| Compound | Space group | System | lab value | Functional | Remark | Result |
|---|---|---|---|---|---|---|
| zinc-blende AlAs | F-43m | +4.5% uniaxial strain along [001], other dimensions held | unstrained AlAs (zinc blende, F-43m): highest zone-centre phonon = 363 cm⁻¹ (Raman) | LAK | without LO-TO splitting | highest zone-center phonon 346 cm⁻¹ |
| tetragonal TiH2 | - | 3 GPa | - | r²SCAN+rVV10 | - | density of states within about 0.2 eV of the Fermi level 0.302 states/eV per atom |
| CaAl2Si2-type BaMg2As2 | P-3m1 | - | - | PBEsol | - | formation energy -0.96 eV per atom |
| BaAlGeH | P3m1 | -0.8% strain applied along the [0001] axis | - | PBEsol | - | shear modulus (Hill average) 40.53 GPa; Young's modulus (Hill average) 96.41 GPa; elastic constant C11 130.8 GPa; elastic constant C12 29.92 GPa; elastic constant C13 27.16 GPa |
| ordered Ga0.25Al0.75N | I-42m | -1.5% (100) biaxial strain | Ga0.25Al0.75N (alloy, P63mc): band gap = 5.2 eV (film, doped, 295 K, photoluminescence) | HSE06@PBE | - | theoretical smallest direct gap 4.592 eV |
| Ag-Cu-Ti compound Ag2CuTi | P3m1 | - | - | EAM (force field) | - | volume 16.3 Å³ per atom |
| calcium beryllium nitride (Ca2BeN2) | I4/mmm | - | - | HSE06@PBE | - | theoretical band gap 2.16 eV |
| cadmium telluride (CdTe) | - | - | electron mass = 0.11 m_e (density-of-states) | PBEsol | - | electron effective mass 0.05 electron masses |
| Pd-Rh compound PdRh | P4/mmm | - | - | PBEsol | - | density 12.41 g/cm³; mean distance to the nearest neighbour 2.702 Å; mean distance from Pd to its 12 nearest neighbours 2.706 Å; mean distance from Rh to its 12 nearest neighbours 2.706 Å |
| rock-salt YN | Fm-3m | - | volume = 14.65 Å³/atom (diffraction) | WC | - | volume 14.4 Å³ per atom |
| rutile SnO2 | - | -4.5% (001) biaxial strain | - | PBEsol | - | strain normal to the (001) plane 3.820 % |
| CaCl2-type CaBr2 | Pnnm | - | volume = 32.74 Å³/atom (diffraction) | PET-OMAD-S (machine-learned potential) | - | volume 31.9 Å³ per atom |